## PdAu2AgIn (space group P3m1)
LDA results
density of states within about 0.2 eV of the Fermi level: 0.348 states/eV per atom

## Sc2InTe (space group R3m)
r2SCAN results
formation energy: -0.8 eV/atom

## Nb11Ru (space group Immm)
vdW-DF3-opt1 results
density of states within about 0.4 eV of the Fermi level: 1.100 states/eV per atom

## Hf4CN3 (space group Pmmm)
HISS results
calculated band gap: 0.0 eV

## HfAg5 (space group P-62m)
HSE06 results
volume: 18 Å³/atom

## AgCuSb (space group F-43m), -3% biaxial strain in the (001) plane
PBEsol results
lowest optical phonon at the zone centre (negative if imaginary): 97.51 cm⁻¹

## WAg2Cu (space group Pmmm)
PBEsol results
volume: 15 Å³/atom

## stannite Cu2CdSnS4, +1.2% uniaxial strain along [100]
HSE06 results
calculated smallest direct gap: 1.172 eV
energy relative to the unstrained cell: 0.417 meV/atom
uniaxial stress, positive in tension: 0.527 GPa
experiment: unstrained Cu2CdSnS4 (stannite, I-42m): band gap 1.29 eV (direct)

## In2NP (space group Pmc21)
r²SCAN-L results
volume: 20 Å³/atom

## MgCdHgS3 (space group P3m1)
PET-OMat-S (machine-learned potential) results
shear modulus (Hill average): 17.13 GPa
Young's modulus (Hill average): 46.37 GPa
elastic constant C11: 81.52 GPa
elastic constant C12: 41.21 GPa
elastic constant C13: 36.15 GPa
elastic constant C33: 84.58 GPa

## Hg2Te2SeS3 (space group Cm)
MACE-MPA-0+D3(BJ) (machine-learned potential) results
remark: doubtful: it relaxed to a cell whose proportions differ from the given one's by over 8%
highest zone-centre vibration of the computed cell: 311.4 cm⁻¹

## Pb3SiO6 (space group R-3)
r2SCAN results
remark: doubtful
hole mass (harmonic mean over directions): 0.995 m_e

## YCuZn (space group Cmcm)
PET-OMAD-S (machine-learned potential) results
formation energy: -0.3 eV/atom

## CaTi2Ir2 (space group I4/mmm), at 7.5 GPa
r²SCAN+SOC results
volume: 18 Å³/atom

## NiB (space group P63/mmc)
LDA results
density of states within about 0.2 eV of the Fermi level: 0.573 states/eV per atom
mean Fermi velocity: 3.899 10⁵ m/s

## Pb2Sn2Se2TeS (space group Cm)
r2SCAN results
remark: doubtful
hole mass (harmonic mean over directions): 0.114 m_e

## ordered W2.5Mo0.5Al (space group P-4m2)
PET-OMAD-S (machine-learned potential) results
elastic constant C44: 106.1 GPa
Poisson's ratio (Hill average): 0.274
longitudinal speed of sound in a polycrystal: 5.346 km/s
transverse speed of sound in a polycrystal: 2.985 km/s
elastic Debye temperature: 399.8 K

## In2AlGaSbAs3 (space group Cm)
LDA results
volume: 26 Å³/atom

## CaAg2In (space group Fm-3m)
PET-OMAD-S (machine-learned potential) results
formation energy: -0.3 eV/atom

## NbW2Si6 (space group C222)
MS-B86bl results
volume: 14 Å³/atom

## KNbO3 (space group P4mm), -1% uniaxial strain along [001]
r2SCAN results
remark: without LO-TO splitting
highest zone-center phonon frequency: 601 cm-1
experiment: unstrained KNbO3 (orthorhombic perovskite, Amm2): highest zone-centre phonon 600 cm⁻¹ (ceramic, 300 K, Raman)

## KCdAs (space group P4/nmm)
r2SCAN results
volume: 28 Å³/atom

## Nb3Pt2 (space group I4/mmm)
r²SCAN-L results
formation energy: -0.5 eV/atom

## Ba2SrCa7Mg2 (space group I4mm)
rev-vdW-DF2 results
density of states within about 0.4 eV of the Fermi level: 1.291 states/eV per atom